Calculated properties

When TiTaNbN3 [Imm2] is calculated with r2SCAN, the a-axis length is 3.059 Å, the lattice parameter b is 4.344 Å, the c-axis lattice parameter is 9.343 Å, the volumetric mass density is 9.730 g/cm³, the mean NN distance is 2.138 Å and the smallest first-neighbour distance of titanium is 2.071 Å.

We ran rev-vdW-DF2 on Ge2BiSbTe5 [R3m] and found that its a-axis length is 4.260 Å, its c-axis lattice parameter is 53.77 Å, its volumetric mass density is 6.566 g/cm³ and its mean NN distance is 2.967 Å.

We ran PBEsol on BaNi2PAs [I4mm] and found that its a-axis length is 3.961 Å, its c-axis lattice parameter is 11.89 Å, its volumetric mass density is 6.421 g/cm³, its mean NN distance is 2.472 Å, its smallest first-neighbour distance of nickel is 2.224 Å and its d_max from Ni to its first coordination shell is 2.333 Å.

In the lab, BaLaCo2O6 (P4/mmm) shows a = 3.9, c = 7.716 Å (X-ray powder diffraction). When BaLaCo2O6 [P4/mmm] (spins ferromagnetic) is calculated with PBEsol, the a-axis length is 3.861 Å, the c-axis lattice parameter is 7.574 Å, the volumetric mass density is 7.209 g/cm³ and the mean NN distance is 2.064 Å.

We ran PBEsol on MgZn [P63/mmc] (+2% biaxial strain in the (0001) plane) and found that its a-axis length is 5.329 Å, its c-axis lattice parameter is 8.699 Å, its volumetric mass density is 4.176 g/cm³, its mean NN distance is 2.767 Å, its smallest first-neighbour distance of magnesium is 2.699 Å and its d_max from Mg to its first coordination shell is 3.277 Å.

We ran PBEsol on SnGe3Te4 [R3m] and found that its a-axis length is 8.479 Å, its c-axis lattice parameter is 10.71 Å, its volumetric mass density is 6.329 g/cm³ and its mean NN distance is 2.868 Å.

We ran PBE+D3(BJ) on AuAlI4 [C2/m] (at 3 GPa) (remark: doubtful) and found that its a-axis length is 13.10 Å, its c-axis lattice parameter is 7.146 Å and its mean NN distance is 2.661 Å.

Experiment gives unstrained NiSb (NiAs type, P63/mmc) a = 3.91, c = 5.13 Å. Experiment gives unstrained NiSb (breithauptite, P63/mmc) a density of 8.23 g/cm³ (specific gravity). We ran r2SCAN on breithauptite (NiSb) [P63/mmc] (+2% uniaxial strain along [0001]) and found that its a-axis length is 3.905 Å, its c-axis lattice parameter is 5.233 Å, its volumetric mass density is 8.671 g/cm³, its mean NN distance is 2.607 Å, its smallest first-neighbour distance of antimony is 2.607 Å and its d_max from Sb to its first coordination shell is 2.607 Å.

When NbMoV2O8 [Pmmm] (+0.8% biaxial strain in the (001) plane) is calculated with PBE, the a-axis length is 2.947 Å, the lattice parameter b is 6.723 Å, the c-axis lattice parameter is 6.732 Å, the volumetric mass density is 5.214 g/cm³, the mean NN distance is 1.987 Å and the smallest first-neighbour distance of niobium is 1.977 Å.

When Mn3WP2As2 [Pm] is calculated with PBEsol, the a-axis length is 5.513 Å, the lattice parameter b is 3.236 Å, the c-axis lattice parameter is 6.007 Å, the volumetric mass density is 8.685 g/cm³, the mean NN distance is 2.339 Å and the cell angle beta (conventional cell) is 90.08 degrees.

When Ge6SSe2Te3 [C2/m] is calculated with PBEsol, the a-axis length is 6.991 Å, the lattice parameter b is 12.10 Å, the c-axis lattice parameter is 6.956 Å, the volumetric mass density is 6.041 g/cm³, the mean NN distance is 2.787 Å and the cell angle beta (conventional cell) is 109.6 degrees.

As measured, unstrained RbZn4As3 (P4/mmm) has a = 4.171, c = 10.355 Å (200 K, diffraction). We ran PBE on RbZn4As3 [P4/mmm] (+1.5% biaxial strain in the (001) plane) and found that its a-axis length is 4.279 Å, its c-axis lattice parameter is 10.36 Å, its volumetric mass density is 5.005 g/cm³, its mean NN distance is 2.704 Å, its smallest first-neighbour distance of zinc is 2.534 Å and its d_max from Zn to its first coordination shell is 2.683 Å.